Simulation summary

r²SCAN gives MoV2C2 (space group R-3m) a calculated density of 6.874 g/cm³, a mean nearest-neighbour distance of 2.033 Å, a lattice constant a of 2.987 Å, a lattice constant c of 20.81 Å and an average Mo-site bond length (6 nearest neighbors) of 2.190 Å. HSE06+D3 predicts that t-Se (remark: without LO-TO splitting) has a highest optical phonon frequency at Γ of 265 cm^-1. As measured, it has a highest zone-centre phonon of 236 cm⁻¹ (chain-structured selenium, powder, Raman spectroscopy). SCAN+rVV10 predicts that CaGe₂PtSi (space group I4mm) has an atomic volume of 19 A^3/atom. r²SCAN predicts that NiCu₂ intermetallic (space group P3̄m1) (+0.75% [112̄0] uniaxial strain) has a minimum optical phonon frequency ω_min at the Γ point (imaginary modes negative) of 106.7 cm^-1.